Formula  Space group  measured  Functional  Remark  Net moment [μB per atom]
LiZr<sub>2</sub>S<sub>3</sub>  P3<sub>1</sub>, no. 144  -  DFT-r2SCAN  -  0.00
tetragonal inverse Heusler Mn<sub>2</sub>FeGa  -  Mn2FeGa (tetragonal Heusler (D0_22-type), I4/mmm): saturation moment per atom = 0.1775 μB (5 K, magnetometry)  DFT-r2SCAN  -  0.24
AuSbO  Pcca  -  r²SCAN+rVV10  -  0.00
Cu2WSe4  I-42m  -  r²SCAN+rVV10  -  0.00
Mn<sub>2</sub>Al  Fd-3m, no. 227  -  DFT-PBEsol  -  0.00
Th<sub>2</sub>TcCo<sub>3</sub>  C2/m, no. 12  -  DFT-r2SCAN  -  0.27
Co<sub>2</sub>HfSnO<sub>6</sub>  Pba2, no. 32  -  r²SCAN+U+rVV10  -  0.00
ScFeC2  P63/mmc  -  DFT-PBEsol  -  0.37
V<sub>11</sub>Mn<sub>8</sub>Al<sub>5</sub>  C2/m, no. 12  -  DFT-r2SCAN  -  0.63
Ti<sub>2</sub>RuSi  P31m, no. 157  -  DFT-r2SCAN  the magnetic order is undecided  0.00
MnGe  P6<sub>3</sub>/mmc, no. 194  MnGe (cubic B20 (FeSi type), P213): saturation moment per atom = 1 μB (ceramic, high-field magnetisation)  DFT-r2SCAN  -  1.53
Nb6InBi  Pm-3  -  r²SCAN+rVV10  -  0.09
CuMnAsO<sub>4</sub>  Cmcm, no. 63  -  r²SCAN+U  -  0.00
MgSi<sub>3</sub>  Pbcm, no. 57  -  DFT-r2SCAN  -  0.00
Mg<sub>6</sub>ReO<sub>8</sub>  Fm-3m, no. 225  -  DFT-r2SCAN  -  0.00
Ti<sub>4</sub>Fe<sub>3</sub>Zn<sub>5</sub>  P-6m2, no. 187  -  DFT-PBEsol  -  0.19
LaTa<sub>4</sub>O<sub>12</sub>  Im-3m, no. 229  -  DFT-r2SCAN  the magnetic order is undecided  0.06
La2W2O9  P-1  -  r²SCAN+rVV10  -  0.00
SrCoSb2S5  Cmcm  -  DFT-r2SCAN  -  0.00
CaMn<sub>2</sub>GeN<sub>4</sub>  I-42m, no. 121  -  DFT-r2SCAN  the magnetic order is undecided  0.00
TiFe<sub>4</sub>Si<sub>3</sub>  P4/mmm, no. 123  -  DFT-r2SCAN  -  0.00
Sc3MoN5  Pnma  -  DFT-r2SCAN  -  0.00
Be<sub>3</sub>CrN<sub>4</sub>  Pmn2<sub>1</sub>, no. 31  -  DFT-r2SCAN  -  0.00
Ca2AuRuO6  Imma  -  LAK  the magnetic order is undecided  0.30